revTPSS predicts that MgZn5S3Te3 (space group P3m1, #156) has a theoretical band gap of 0.39 eV.

r2SCAN meta-GGA predicts that Cu2HgGeSe2Te2 (space group Amm2, #38) (+3.6% strain along the [100] axis, no transverse cell relaxation) has an energy relative to the unstrained cell of 8.810 meV/atom and a uniaxial stress, positive in tension of 3.074 GPa.

PET-OMat-S (machine-learned potential) predicts that ZrGeSi4N8 (space group I-4, #82) has a lowest optical phonon at the zone centre (negative if imaginary) of 85.80 cm⁻¹.

rev-vdW-DF2 gives gold(III) chloride (space group P21/c, #14) (+0.5% (001) biaxial strain) (remark: doubtful) a hole mass (harmonic mean over directions) of 1.898 m_e.

HSE06 hybrid DFT predicts that niobium diphosphide (space group P6/mmm, #191) has a volume of 14.4 Å³ per atom.

r2SCAN meta-GGA gives Cr2Fe2PtNi3 intermetallic (space group I4mm, #107) (remark: doubtful: it relaxed to a cell whose proportions differ from the given one's by over 8%) a transverse speed of sound in a polycrystal of 2.986 km/s and an elastic Debye temperature of 430.3 K.

HSE06+D3 predicts that La4SiGeBr4 (space group P2/m) has a shortest distance from La to its first shell of neighbours of 3.048 Å and a longest distance from La to its first shell of neighbours of 3.091 Å.

SOGGA gives rubidium bromide (space group R3m, #160) (with the lattice vectors of RbCl) a theoretical band gap of 4.29 eV. In experiments on unstrained RbBr (NaCl structure, Fm-3m), the band gap is 7.2 eV.

DFT (PBEsol) predicts that the vanadium gallium carbide V6Ga2C (space group I4/mmm, #139) (remark: doubtful: the cell's symmetry or starting geometry may have kept it from a lower structure) has a density of states within about 0.2 eV of the Fermi level of 0.841 states/eV per atom.

HSE06+D3 predicts that ZrSn2S2Se4 (space group Cm, #8) (at p = 1 GPa) has a volume of 24.6 Å³ per atom.

HSE06 hybrid DFT predicts that the nickel platinum telluride NiPtTe10 (space group C2/m, #12) (+2% (001) biaxial strain) has a theoretical band gap of 0.00 eV.

MACE-MPA-0 (machine-learned potential) predicts that LaLuAl2O6 (space group P-3m1) has a bulk modulus of 151 GPa.

DFT (PBEsol) gives TaW2BC (space group Pmc21, #26) a bulk modulus of 324 GPa.

DFT (PBEsol) gives TiNi2Pt intermetallic (space group P4/mmm, #123) (+1.5% (001) biaxial strain) (remark: doubtful: the average over energy may be far from the value at the Fermi level itself, and can even change the other way) a density of states within about 0.2 eV of the Fermi level of 0.445 states/eV per atom.

PBEsol+DMFT predicts that Ti2CoPd3Ge3 (space group Amm2) has a largest lasting moment of a d shell in the paramagnet of 0.632 μB, a largest instantaneous moment of a d shell of 1.647 μB and a mass enhancement of the quasiparticles of 1.487.

r2SCAN meta-GGA gives Sc2PdAuGa4 (space group Amm2) a volume of 17.2 Å³ per atom.

GW (G0W0 from PBE) predicts that gamma-CuBr (space group F-43m) has a theoretical smallest direct gap of 1.025 eV. Measurements on CuBr (F-43m) find a band gap of 3.05 eV (zinc blende, 298 K).

DFT (PBEsol) gives HfTiNi (space group Pnma) a lowest optical phonon at the zone centre (negative if imaginary) of 84.70 cm⁻¹.

HSE06 hybrid DFT gives the lead lanthanum silver selenide PbLaAgSe3 (space group P21/m, #11) (with the lattice vectors of BaLaAgSe3) a theoretical band gap of 1.76 eV.

DFT (PBEsol) gives the calcium lutetium titanium phosphide CaLu2TiP4 (space group P2/m, #10) an energy of formation of -1.28 eV per atom.

PET-OMat-S (machine-learned potential) gives Zn2ScPd3 intermetallic (space group P4/mmm, #123) an elastic constant C44 of 49.90 GPa and a Poisson's ratio (Hill average) of 0.376.

rev-vdW-DF2 gives SnBiSbTe4 (space group P21/m) (on the lattice of GeBiSbTe4) (remark: doubtful: the gap is so narrow that the bands may be crossed or inverted) a theoretical band gap of 0.14 eV.

HSE06 hybrid DFT gives In3Al3P2As4 (space group P3m1, #156) (-1.5% (0001) biaxial strain) a volume of 24.1 Å³ per atom.

MACE-MPA-0 (machine-learned potential) gives V2Ag5 intermetallic (space group I4/mmm, #139) (remark: doubtful: it relaxed to a cell whose proportions differ from the given one's by over 8%) an elastic constant C44 of 35.68 GPa, a Poisson's ratio (Hill average) of 0.394, a longitudinal speed of sound in a polycrystal of 3.555 km/s, a transverse speed of sound in a polycrystal of 1.489 km/s and an elastic Debye temperature of 196.1 K.

r2SCAN meta-GGA gives TiVCu intermetallic (space group Cmmm, #65) a lowest optical phonon at the zone centre (negative if imaginary) of 101.5 cm⁻¹.

PBEsol+DMFT gives the titanium vanadium nitride TiVN2 (space group R-3m, #166) (+1.2% strain applied along the [11-20] axis) a largest lasting moment of a d shell in the paramagnet of 0.807 μB, a largest instantaneous moment of a d shell of 1.952 μB and a mass enhancement of the quasiparticles of 1.920.

r2SCAN meta-GGA predicts that MoRu2Zn (space group Fm-3m) has a theoretical band gap of 0.00 eV.

r²SCAN+D3(BJ) predicts that C5FeO5 (space group C2/c, #15) (-2.4% (100) biaxial strain) (remark: doubtful) has a hole mass (harmonic mean over directions) of 6.207 m_e.

PET-MAD-S 1.6 (machine-learned potential) gives the calcium lead telluride CaPbTe2 (space group P4/mmm, #123) (with the lattice vectors of CaSnTe2) a bulk modulus of 48 GPa.

r2SCAN meta-GGA predicts that Ag2ZnSiSSe3 (space group Cm, #8) (-2.4% (001) biaxial strain) (remark: doubtful) has a hole mass (harmonic mean over directions) of 0.585 m_e.

SevenNet-0 (machine-learned potential) predicts that Y3Ni2CuAl3 (space group P-62m) has a bulk modulus of 87 GPa.

r²SCAN+rVV10 gives C5H13N3O3 (space group P-1) (-1% biaxial strain in the (001) plane) a volume of 8.5 Å³ per atom. When unstrained C5H13N3O3 (P-1) is measured, the volume is 9.02 Å³/atom (120 K, diffraction).